DFT results

r²SCAN run on Hf2Ag2N [#166] finished: mean atomic volume = 17 Å3/atom
HSE06+D3 run on Ag2GeTe2S [#36] finished: mean atomic volume = 27 Å3/atom
r2SCAN+rVV10 run on chalcopyrite-type zinc germanium phosphide finished: mean atomic volume = 20 Å3/atom [experiment: volume 20.05 Å³/atom (diffraction)]
r2SCAN+U+rVV10 run on LiCuO2 [#12] finished: mean atomic volume = 9 Å3/atom
r2SCAN+rVV10 run on Sr3Rh2Bi3 [#63] finished: mean atomic volume = 28 Å3/atom
r2SCAN+rVV10 run on In4TaF9 [#215] finished: mean atomic volume = 19 Å3/atom
r²SCAN run on GaAl2P3 [Cc] finished: mean atomic volume = 20 Å3/atom
r²SCAN run on GeOsSe [#31] finished: mean atomic volume = 18 Å3/atom
HSEsol run on Ba8Bi8AuCl39 [#3] finished: mean atomic volume = 35 Å3/atom
r2SCAN+rVV10 run on FeSi-type ruthenium monosilicide [#198] finished: mean atomic volume = 13 Å3/atom
r²SCAN run on MgGa2SnN4 [#121] finished: mean atomic volume = 13 Å3/atom
r²SCAN run on ScV2O4 [#227] finished: mean atomic volume = 11 Å3/atom
r2SCAN+rVV10 run on Cs2Li6HfTe6 [#148] finished: mean atomic volume = 34 Å3/atom
r2SCAN+rVV10 run on NdAgTe2 [#113] finished: mean atomic volume = 31 Å3/atom
r²SCAN run on Y3AlO6 [#148] finished: mean atomic volume = 13 Å3/atom
r2SCAN+U run on Rb2FeO4 [Pnma] finished: mean atomic volume = 18 Å3/atom
r2SCAN+rVV10 run on lithium aluminum disulfide (LiAlS2) [#115] finished: mean atomic volume = 19 Å3/atom
r²SCAN run on TiTa3Si2 [Cmmm] finished: mean atomic volume = 16 Å3/atom
r2SCAN+U run on HfV3O9 [#9] finished: mean atomic volume = 17 Å3/atom
r2SCAN+rVV10 run on Mg6ZnAlSbTe7 [Pmn21] finished: mean atomic volume = 32 Å3/atom
r²SCAN run on YNi4In [F-43m] finished: mean atomic volume = 14 Å3/atom
r²SCAN run on CaZnO2 [#62] finished: mean atomic volume = 12 Å3/atom
r²SCAN run on Sc3Ta2InB8Sb [#156] finished: mean atomic volume = 12 Å3/atom
r²SCAN run on Al3CrO6 [#146] finished: mean atomic volume = 9 Å3/atom